Calculated properties

crystal, space group, case, theory, volume [Å3/atom], experiment
K2NaNbSe4, "I-42m, No. 121", -, HISS, 30, -
Sr2ZnO2Br2, "C2/m, No. 12", -, MACE-MPA-0 (machine-learned potential), 22, -
Sn2S3Se, "Pmn21, No. 31", -, rVV10, 25, -
EuGe2-type CaSi2, -, -, r2SCAN-L, 21, volume 22.25 Å³/atom (diffraction)
HoCo3B2, "P6/mmm, No. 191", +1.5% uniaxial strain along [11-20], SevenNet-l3i5 (machine-learned potential), 11, unstrained HoCo3B2 (P6/mmm): volume 10.99 Å³/atom (diffraction)
Mn2FeNi, "Pmm2, No. 25", at 4 GPa, MACE-MPA-0 (machine-learned potential), 11, -
Ti2N2O, Cmc21, -, PBEsol, 16, -
AgTlSe, "Pnma, No. 62", -2.4% biaxial strain in the (010) plane, HSE06, 25, unstrained AgTlSe (Pnma): volume 25.11 Å³/atom (diffraction)